According to GGA-PBEsol, PdTa2Ge2 in C2/m has a calculated band-gap energy of 0.00 eV.
According to GGA-PBEsol, BaSrLi2P2 in P-3m1 has a calculated band-gap energy of 0.87 eV.
According to GGA-PBEsol, RbYbBr3 in Pm-3m (remark: 4f levels left out) has a calculated band-gap energy of 4.05 eV.
At the AM05 level, SrNiO3 in P63mc shows a calculated band-gap energy of 0.97 eV.
According to optB88-vdW, 6H-ZnS in P63mc (+2% biaxial strain in the (10-10) plane) has a calculated band-gap energy of 1.79 eV. When unstrained ZnS (6H, P63mc) is measured, the band gap is 3.84 eV.
At the LAK level, LiTaO3 in Fd-3m shows a calculated band-gap energy of 3.03 eV. Measurements on LiTaO3 (R3c) find an optical gap of 4.64 eV (single crystal, optical absorption).
According to HSE, Co2CuAl4 in C2/m has a calculated band-gap energy of 0.00 eV.
At the DD-RSH-CAM level, C6HBr2N3O6 in C2 shows a calculated band-gap energy of 5.11 eV.
According to HSE, YAuTe2 in P-3m1 (on the lattice of YAgTe2) has a calculated band-gap energy of 0.39 eV.
At the HSE06+D3(BJ) level, C10H10Cl2CdN6O2 in P-1 shows a calculated band-gap energy of 3.80 eV.
At the GGA-PBEsol level, BeHg4Se3S2 in Imm2 shows a calculated band-gap energy of 0.00 eV.
According to HSE06@PBE, Hf3Si3N8 in R3 has a calculated band-gap energy of 4.08 eV.
At the HSE level, Ca6SnSiO2 in P4/mmm (P4/mmm order with 67% unlike pairs) shows a calculated band-gap energy of 0.42 eV.
At the HSE level, TaNO in C2/m (+1.6% biaxial strain in the (100) plane) shows a calculated band-gap energy of 3.16 eV. When unstrained TaNO (C2/m) is measured, the optical gap is 2.15 eV (roughly, at an unstated temperature).
According to DSH, Na2TlSbO4 in I-42m has a calculated band-gap energy of 4.83 eV.
According to HSE, TiO2 in P63/mmc has a calculated band-gap energy of 4.95 eV. In experiments on TiO2 (phase not stated), the band gap is 3.0 eV (298 K).
According to vdW-DF2, Ni5Cu in P-6m2 (+1.5% biaxial strain in the (0001) plane, other dimensions held) has a calculated band-gap energy of 0.00 eV.
According to HSE, Sr3Mo2Se7 in I4/mmm has a calculated band-gap energy of 0.00 eV.
At the evGW0@r²SCAN level, CaGe4O9 in C2 (+0.5% biaxial strain in the (010) plane) shows a calculated band-gap energy of 6.01 eV.
At the rSCAN level, Sc2RuPt in Fm-3m shows a calculated band-gap energy of 0.00 eV.
According to HSE, AgCu2PTe4 in Aem2 has a calculated band-gap energy of 0.00 eV.
According to r²SCAN, Co4Pt5Ni in P2/m has a calculated band-gap energy of 0.00 eV.
According to BLYP, Ba2Lu2S5 in Ima2 has a calculated band-gap energy of 1.85 eV.
According to DD-r²SCANH, LiAgSr2Te2F2 in P-4m2 has a calculated band-gap energy of 3.57 eV.
At the HSE level, Ru3Cu7 in Cm shows a calculated band-gap energy of 0.00 eV.
At the HSE level, SrMgLi2Ga2 in P-3m1 shows a calculated band-gap energy of 0.00 eV.
At the LDA level, RuPt2NiAl4 in Cmmm (-1% biaxial strain in the (010) plane) shows a calculated band-gap energy of 0.00 eV.
According to HSE, Pd2SeS3 in P21 (-0.8% biaxial strain in the (001) plane) has a calculated band-gap energy of 0.94 eV.
At the HSE level, IrCo5 in P-62m (+2.4% shear strain between [1-100] and [0001]) (remark: doubtful: the cell isn't fully relaxed) shows a calculated band-gap energy of 0.00 eV.
At the HSE level, Ta2NbPO10 in Cm shows a calculated band-gap energy of 3.72 eV.
At the HSE level, Si2BiO3 in Cmcm shows a calculated band-gap energy of 0.00 eV.
According to rev-vdW-DF2, SbGaSe2Te in R3m has a calculated band-gap energy of 0.00 eV.